compound & symmetry & system & theory & remark & theoretical Eg [eV] & experiment \\
\hline
Cd2HgS2Se & P3m1 & (11-20) surface, 4.3 Å film & HSE06@PBE & - & 2.52 & - \\
YScO3 & R3 & - & HSEsol & - & 6.08 & YScO3 (amorphous): band gap 6.0 eV (film) \\
wurtzite AlN & - & (11-20) facet, 7.8 Å thick & SCAN & - & 3.17 & bulk AlN (2H wurtzite, P63mc): band gap 6.3 eV (direct) \\
tetragonal ZrO2 & - & (100) facet, 8.9 Å thick & LDA & - & 3.12 & bulk ZrO2 (tetragonal, P42/nmc): band gap 5.8 eV \\
LiBiI4 & Imma & - & HSE06 & - & 2.35 & - \\
InAg3 & I4/mmm & (100) surface, 8.4 Å film & PBE & - & 0.00 & - \\
L12 Pt3Fe & - & - & vdW-DF-cx & not the ground state & 0.00 & - \\
CdBiO2Cl & P21/m & - & PBE+D3(BJ) & - & 2.97 & - \\
t-LaNbO4 & - & - & HSE06@PBE & - & 6.16 & LaNbO4 (monoclinic fergusonite, C2/c): band gap 4.35 eV (powder, UV-vis diffuse reflectance) \\
zinc-blende AlSb & - & - & LDA & - & 1.08 & band gap 1.6 eV (sphalerite, 298 K) \\
ordered Sc0.8In0.2N & C2/m & - & LDA & - & 0.63 & - \\
ordered Sn0.5Ge1.5SiN4 & Pm & - & HSE06@PBE & - & 3.34 & - \\
L21 NbNi2Al & - & (110) facet, 4.2 Å thick & LDA & - & 0.00 & bulk NbNi2Al (Heusler, Fm-3m): band gap 0 eV (a metal, no gap) \\
Mg2BeCd2Te5 & R3m & (11-20) surface, 6.8 Å film & PBE & - & 1.87 & - \\
CsBaI3 & Pnma & (100) facet, 9.1 Å thick & HSE06@PBE & - & 4.62 & - \\
Te2Se & P1 & - & HSE06@PBE & - & 0.75 & - \\
KScO2 & R-3m & (11-20) facet, 6.4 Å thick & HSE06 & - & 3.89 & - \\
anatase HfO2 & I41/amd & - & HSE06@PBE & - & 6.19 & HfO2 (monoclinic, P21/c): band gap 5.8 eV \\
SnO & Pmn21 & free-standing 2D crystal, 3-layer stack & GLLB-SC & - & 3.04 & SnO (P4/nmm): optical gap 4.2 eV (nanostructure, 1 layer, electron energy-loss onset) \\
ScInN2 & P3m1 & - & PW91 & - & 1.36 & - \\
Co2AgCu & P1 & - & LDA & - & 0.00 & - \\
rock-salt AgCl & Fm-3m & - & PBEsol & - & 0.70 & band gap 3.2 eV (indirect) \\
BiSbSe3 & R3m & free-standing 2D crystal, 2-layer stack & LDA (VWN) & - & 0.30 & - \\
Si2C3 & - & slab cut parallel to the (001) plane, around 8 Å in thickness & PBE & - & 0.00 & - \\